Simulation summary

## HfVN2 (#123), spin-polarized, FM
DFT (LDA) results
total magnetic moment per atom: 0.00 Bohr magnetons per atom

## YCr5Fe7 (#44), +2% biaxial strain parallel to (001)
DFT-PBEsol results
total magnetic moment per atom: 0.57 Bohr magnetons per atom

## TiSSe (#164)
r2SCAN+D3(BJ) results
atomic volume: 20.3 Å3/atom

## Mg3ZnGe2O8 (#166)
DFT-HSE06 results
computed Eg: 4.19 eV

## tantalum pentoxide (#12)
SevenNet-l3i5 (machine-learned potential) results
atomic volume: 13.8 Å3/atom
measured: Ta2O5 (Pmmm): volume 12.73 Å³/atom (diffraction)

## zirconia (#136), in the TiO2 lattice
RPBE results
computed Eg: 4.14 eV
measured: ZrO2 (phase not stated): band gap 5.8 eV (gate oxide)

## cubic cesium iodide
DFT-PBE results
computed smallest direct gap: 3.766 eV
measured: band gap 6.4 eV (host lattice of activated phosphor)

## Mg2ZnO3 (#164), ε = -1.5% along [0001], all other strain components zero
GW (G0W0 from PBE) results
computed Eg: 5.22 eV

## Ba2Eu2Al5 (P63/mmc)
PBE+U results
largest atomic spin magnetic moment: 6.800 Bohr magnetons

## TaNb2W3 (#6)
DFT-r2SCAN results
density of states within about 0.4 eV of the Fermi energy: 0.684 states/eV per atom

## MnFe2Pt3Ni6 (#25)
DFT-r2SCAN results
remark: doubtful: it includes the strain energy of another functional's geometry
ΔEf: -0.27 eV atom⁻¹

## CeFeCoGe2 (I-4m2), +1% biaxial strain in the (001) plane
PET-OMat-S (machine-learned potential) results
atomic volume: 16.7 Å3/atom

## spinel MgRh2O4
DFT (LDA) results
computed smallest direct gap: 0.984 eV

## Sn3Si7 (#44)
SevenNet-0 (machine-learned potential) results
bulk modulus K: 65 GPa

## Nb3CN2 (#59)
WC results
remark: doubtful: it includes the strain energy of another functional's geometry
ΔEf: -1.16 eV atom⁻¹

## ScBiO3 (#161)
DFT-PBEsol results
ΔEf: -2.46 eV atom⁻¹

## Ni4GeSi3 (R3), -0.75% biaxial strain in the (10-10) plane
DFT-PBE results
atomic volume: 11.9 Å3/atom

## RbLiTa2O6 (#25), in the KLiTa2O6 lattice
DFT-PBEsol results
computed Eg: 2.15 eV

## GaAlPSb (#156)
DFT-PBE results
C44: 28.29 GPa

## Ba2RuMnBi4 (#119)
DFT-PBE results
remark: doubtful
ΔEf: -0.16 eV atom⁻¹

## Bi3Sb3Se2STe6, 2D form
DFT-PBE results
remark: doubtful
VBM depth below vacuum: 5.87 eV

## SnSi3 (#12)
HSE06@PBE results
computed Eg: 0.83 eV

## InGa2AlS6 (R3)
HSE06@PBE results
computed smallest direct gap: 1.830 eV

## Nb6PtAl (Pm-3)
MACE-MPA-0 (machine-learned potential) results
softest optical mode frequency at q = 0 (negative if unstable): 67.85 1/cm